DFT results

ordered YRuGe₀.₅Si₀.₅ (space group Pmn2₁), +1% uniaxial strain along [100]
functional: DFT-PBE
lattice constant a: 4.408 Å
b-axis length: 7.026 Å
cell length c: 7.166 Å
ρ_calc: 7.193 g cm⁻³
mean NN distance: 2.638 Å
distance from germanium to the closest atom in its first coordination shell: 2.548 Å

VRuO₄ (space group Cmmm)
functional: DFT-PBE
lattice constant a: 6.578 Å
b-axis length: 6.673 Å
cell length c: 2.797 Å
ρ_calc: 5.843 g cm⁻³
mean NN distance: 1.922 Å
distance from vanadium to the closest atom in its first coordination shell: 1.907 Å

ordered Hf₀.₅Zr₀.₅Cl₄ (space group P2), +1% biaxial strain in the (100) plane
functional: PBE+D3(BJ)
lattice constant a: 6.182 Å
b-axis length: 7.445 Å
cell length c: 6.370 Å
ρ_calc: 3.321 g cm⁻³
mean NN distance: 2.389 Å
distance from chlorine to the closest atom in its first coordination shell: 2.320 Å

carbon (C) (space group R3̄m), -0.8% biaxial strain in the (0001) plane
functional: rev-vdW-DF2
lattice constant a: 2.446 Å
cell length c: 20.50 Å
ρ_calc: 2.253 g cm⁻³
mean NN distance: 1.412 Å
distance from carbon to the closest atom in its first coordination shell: 1.412 Å
longest C–neighbour distance in the first coordination sphere: 1.412 Å
experiment: unstrained C (graphite, P63/mmc): density 2.22 g/cm³ (true density)

FeNiB (space group Fmmm), -1.5% biaxial strain in the (100) plane
functional: DFT-PBEsol
lattice constant a: 4.210 Å
b-axis length: 6.864 Å
cell length c: 7.017 Å
ρ_calc: 8.211 g cm⁻³
mean NN distance: 2.102 Å
distance from nickel to the closest atom in its first coordination shell: 2.092 Å

CoNiSi4 (space group R-3m)
functional: DFT-PBEsol
lattice constant a: 3.770 Å
cell length c: 37.05 Å
ρ_calc: 5.025 g cm⁻³
mean NN distance: 2.280 Å
distance from nickel to the closest atom in its first coordination shell: 2.299 Å
longest Ni–neighbour distance in the first coordination sphere: 2.391 Å

GeSi₅C₅Sn (space group P3m1)
functional: rev-vdW-DF2
lattice constant a: 3.090 Å
cell length c: 18.86 Å
ρ_calc: 4.170 g cm⁻³
mean NN distance: 1.970 Å
distance from germanium to the closest atom in its first coordination shell: 2.504 Å
longest Ge–neighbour distance in the first coordination sphere: 2.504 Å

half-Heusler MgAuSn (space group F-43m), at 4.5 GPa
functional: DFT-PBE
lattice constant a: 6.388 Å
ρ_calc: 8.665 g cm⁻³
mean NN distance: 2.766 Å
distance from gold to the closest atom in its first coordination shell: 2.766 Å
longest Au–neighbour distance in the first coordination sphere: 2.766 Å
volume strain ε_V: -5.538 %
experiment: MgAuSn (F-43m) at ambient pressure: a = 6.41 Å (diffraction)

ordered Zr₀.₅Ti₀.₅O₂ (space group P4̄m2), at 8 GPa
functional: DFT-PBE
lattice constant a: 3.478 Å
cell length c: 5.138 Å
ρ_calc: 5.426 g cm⁻³
mean NN distance: 1.985 Å
distance from titanium to the closest atom in its first coordination shell: 1.956 Å
longest Ti–neighbour distance in the first coordination sphere: 1.956 Å
experiment: Zr0.5Ti0.5O2 (orthorhombic, Pbcn) at ambient pressure: density 5.15 g/cm³ (theoretical density from unit cell)

Mn₄NiZn₅ (space group Cmmm), +2% biaxial strain in the (001) plane
functional: DFT-PBEsol
lattice constant a: 4.206 Å
b-axis length: 21.00 Å
cell length c: 2.830 Å
ρ_calc: 8.043 g cm⁻³
mean NN distance: 2.509 Å
distance from manganese to the closest atom in its first coordination shell: 2.540 Å

Co2FeAl (space group Cmmm)
functional: DFT-PBEsol
lattice constant a: 5.737 Å
b-axis length: 11.15 Å
cell length c: 2.785 Å
ρ_calc: 7.483 g cm⁻³
mean NN distance: 2.437 Å

La₃Ag₃Si₂Ge (space group P6̄)
functional: DFT (r2SCAN)
lattice constant a: 7.385 Å
cell length c: 4.396 Å
ρ_calc: 6.951 g cm⁻³
mean NN distance: 2.910 Å
distance from silicon to the closest atom in its first coordination shell: 2.822 Å
longest Si–neighbour distance in the first coordination sphere: 3.125 Å